* CeAu4Zn2 (space group I4/mmm): DFT (PBEsol) cell parameter a 6.926 Å, c-axis lattice parameter 5.296 Å, crystal density 13.84 g/cc, avg. NN distance rNN 2.754 Å, minimum interatomic distance 2.648 Å [measured: a = 6.996, c = 5.312 Å (single crystal, single-crystal X-ray diffraction)]
* tetragonal ZnCuLa₄ (space group P4/mmm), neutral point defect Cu_Zn, 24-atom supercell, referenced to the pure elements: HSE06 hybrid DFT (remark: doubtful: it includes the strain energy of another functional's geometry) defect formation enthalpy ΔHf 0.46 eV
* cubic Ag₃Pt (space group Pm3̄m), point defect Al_Ag, substituted fraction x = 1/24: r²SCAN+SOC DOS within ~0.4 eV of EF 0.260 states/eV per atom
* (100)-oriented tetragonal PdRhLaSbAs surface (space group P4/nmm), film 17.9 angstroms in thickness: HSE06 hybrid DFT calculated bandgap energy 0.00 eV
* B3 BeS, point defect Ir_Be, substituted fraction x = 1/27: HSE06 hybrid DFT cell parameter a 4.878 Å, average distance from the impurity site to the 4 nearest atoms 2.303 Å, change in average atomic volume 1.594 %
* cubic CuBaSi (space group P2₁3), neutral point defect Cu_Si, 24-atom supercell, referenced to the pure elements: DFT (PBEsol) defect formation enthalpy ΔHf 0.97 eV
* (101̄0)-oriented rhombohedral AuAg₃Se₂ surface (space group R32), film 6.3 angstroms in thickness: MS-B86bl ionization potential (IP) 5.47 eV
* (100)-oriented orthorhombic B₂NP surface (space group Pmn2₁), film 12.9 angstroms in thickness: DFT (PBEsol) ionization potential (IP) 5.06 eV
* trigonal ThLi₂As₂ (space group P3̄m1), point defect Te_As, substituted fraction x = 1/18: HSE06 hybrid DFT (remark: doubtful: it includes the strain energy of another functional's geometry) substitution energy E_sub 0.22 eV
* rhombohedral Ti₃WZrC₅ (space group R3m), neutral point defect Va_C (site 1 of 5), supercell of 40 atoms: TM DOS within ~0.4 eV of EF 0.278 states/eV per atom
* Fr2ScTlBr6 (space group Fm-3m), Cl substituting for Br, 1 in 24: r²SCAN+rVV10+SOC substitution energy E_sub -0.36 eV
* (101̄0)-oriented rhombohedral NiAgK₂Br₆ surface (space group R3̄), film 6.3 angstroms in thickness: r2SCAN meta-GGA ionization potential (IP) 6.37 eV
* trigonal Zn₈NbTi₃ (space group P3m1), point defect Al_Zn (site 1 of 4), substituted fraction x = 1/24: r2SCAN meta-GGA cell parameter a 5.035 Å, c-axis lattice parameter 8.082 Å, average distance from the impurity site to the 6 nearest atoms 2.547 Å, change in average atomic volume 0.230 %
* (101)-oriented tetragonal RhHf₅Sb₂ surface (space group I4/mcm), film 12.2 angstroms in thickness: r²SCAN+D3(BJ) (remark: doubtful: it includes the strain energy of another functional's geometry) surface energy γ 1.89 J/m^2
* hexagonal Fe₃W₂Si (space group P6₃/mmc), point defect Hf_W, 8.33% Hf doping: v2-sregTM DOS within ~0.4 eV of EF 0.870 states/eV per atom, spin polarization near the Fermi level -23.79 %, net μ_spin per cell 29.45 μ_B, largest local spin magnetic moment μ_spin 1.628 μ_B
* triclinic Sn₂SiGe₂ (space group P1): DFT (PBEsol) (remark: doubtful: the average over energy may be far from the value at the Fermi level itself, and can even change the other way) DOS within ~0.4 eV of EF 0.103 states/eV per atom